We ran revPBE+D3 on Ga3Nb5 (space group No. 140) and found that its atomic volume is 16.1 Å^3/atom. In experiments on it, the volume is 16.78 Å³/atom (diffraction).
We ran optB88-vdW on FeGdO3 (space group No. 62) and found that its polycrystalline shear modulus G is 71.5 GPa, its E (polycrystalline average) is 189 GPa, its isotropic Poisson's ratio is 0.318, its stiffness matrix element C11 is 260 GPa, its stiffness matrix element C12 is 141 GPa and its stiffness matrix element C13 is 131 GPa.
When C15 Fe2Y (space group No. 227) is calculated with vdW-DF2, the Y spin moment is 0.34 Bohr magnetons and the Fe spin moment is 2.02 Bohr magnetons. Experiment gives it an ordered moment of 1.77 μB (cubic, for Fe, from net magnetization and neutron Y moment).
When anti-ReO3 Cu3N is calculated with HSEsol, the a-axis length is 3.775 Å. Experimentally, it has a = 3.817 Å (anti-ReO3).
When bowieite (Rh2S3) is calculated with r2SCAN-L, the formation enthalpy is -0.59 eV per atom. Experimentally, it has a formation enthalpy of -262.47 kJ/mol (298 K).
We ran GGA-PBEsol on chalcopyrite As2CdSi and found that its calculated bandgap energy is 0.61 eV. Experiment gives As2CdSi (I-42d) a band gap of 1.55 eV (chalcopyrite).
When full-Heusler GeRu2V is calculated with optB88-vdW, the a-axis length is 6.025 Å.
When Sr2SnSe5 (space group P21212) (on the r2SCAN+rVV10 structure) is calculated with r2SCAN0, the calculated minimum vertical gap between the valence and conduction bands is 2.64 eV.
When AuITe (space group No. 14) is calculated with SCAN, the formation enthalpy is -0.22 eV per atom.
We ran HSEsol on LiH (space group Fm-3m) and found that its a-axis length is 3.971 Å. Measurements on LiH (Fm-3m) find a = 4.083 Å (298 K, X-ray diffraction).
When B2 MgY is calculated with RPBE, the a-axis length is 3.848 Å. Experiment gives MgY (Pm-3m) a = 3.79 Å (CsCl type, 298 K).
We ran r2SCAN, with PBEsol+U's ε∞ on rock-salt CrN (space group No. 225) (remark: from a repeat of the vibrations alone) and found that its TO phonon frequency at Γ is 386 cm⁻¹.
We ran evGW0 on CsTa3O6(SeO3)2 (space group P-3m1) (on the r2SCAN structure) and found that its calculated minimum vertical gap between the valence and conduction bands is 5.01 eV.
We ran BEEF-vdW on Cu2RbS4V (space group No. 40) and found that its atomic volume is 24.3 Å^3/atom. As measured, it has a volume of 22.71 Å³/atom (293 K, diffraction).
We ran B3LYP on ISbSe (space group No. 62) (remark: it relaxed far from the starting structure; without LO-TO splitting) and found that its highest Γ-point phonon frequency is 227 cm⁻¹. In the lab, ISbSe (Pnma) shows a highest zone-centre phonon of 207 cm⁻¹ (film, Raman).
We ran HSE06 on Ag2KPS4 (space group No. 121) (at the r²SCAN equilibrium geometry) and found that its calculated bandgap energy is 2.29 eV. Experimentally, it has a band gap of 2.92 eV (powder, optical absorption edge).
When cubic double perovskite Ba2O6TaYb is calculated with r2SCAN0, the atomic volume is 14.6 Å^3/atom. In experiments on it, the volume is 14.77 Å³/atom (diffraction).
When Ag2KS4Sb (space group No. 121) is calculated with r2SCAN+rVV10, corrected for spin-orbit coupling, the calculated minimum vertical gap between the valence and conduction bands is 1.34 eV.
We ran PBE0 on rock-salt NNd and found that its atomic volume is 17.0 Å^3/atom. As measured, it has a volume of 16.90 Å³/atom (diffraction).
We ran revPBE on B10Ba2O17 (space group No. 2) (remark: it relaxed far from the starting structure) and found that its formation enthalpy is -2.45 eV per atom.
When ferberite (FeO4W) is calculated with PBE+U (remark: in its own antiferromagnetic order), the net magnetization is 0.00 Bohr magnetons per atom.
We ran PBE+D3 on B8Ce15N25 (space group No. 167) and found that its formation enthalpy is -1.46 eV per atom.
When rock-salt PbTe (space group Fm-3m) is calculated with PBE+D3, the a-axis length is 6.470 Å. As measured, it has a = 6.462 Å (298 K).
We ran rev-vdW-DF2 on orthorhombic AlGdO3 and found that its calculated minimum vertical gap between the valence and conduction bands is 3.31 eV. When AlGdO3 (Pnma) is measured, the optical gap is 7.08 eV (host exciton energy).